Calculated properties

anticotunnite Cs<sub>2</sub>S / r2SCAN+rVV10 / formation enthalpy: -1.28 eV atom⁻¹; vs experimental value: formation enthalpy -359.8 kJ/mol (298.15 K, National Bureau of Standards evaluated thermochemical table)